First-principles data

Formula, Symmetry, System, Theory, Remark, Result, measured
Cd4Fe4CO, Pmmm, cell parameters taken from Mn4Fe4CO, DFT (PBEsol), -, DOS within ~0.2 eV of EF 0.688 states/eV per atom; spin polarization ratio near the Fermi energy -63.88 %; largest atomic spin magnetic moment 2.116 μ_B, -
SnCl4, P2/c, -, vdW-DF-cx, doubtful, hole effective mass (harmonic mean over directions) 1.568 m₀, -
ordered Sc0.5Al0.5N, P3m1, -, revPBE, doubtful: it includes the strain energy of another functional's geometry, enthalpy of formation -1.3 eV atom⁻¹, -
ordered PbSe0.75S0.25, Pm-3m, -, DFT (PBE), -, lowest zone-center optical phonon frequency (negative if imaginary) -52.39 cm-1, -
LaYO3, P3m1, "+2.25% biaxial strain in the (10-10) plane, other dimensions held", WC, -, strain-induced change in total energy 12.24 meV per atom; avg. in-plane stress (+ = tension) 5.603 GPa, -
Y3Ag4, R-3, -, PET-OMat-S (machine-learned potential), -, atomic volume 23 Å^3/atom, -
Cs2NaYCl6, Fm-3m, at 1.5 GPa, PET-OMAD-S (machine-learned potential), -, atomic volume 28 Å^3/atom, Cs2NaYCl6 (Fm-3m) at ambient pressure: volume 30.97 Å³/atom (diffraction)
GaAl2BN4, Aem2, -, DFT (PBE), -, energy per atom referenced to the I-4 atomic arrangement 1.191 meV per atom, -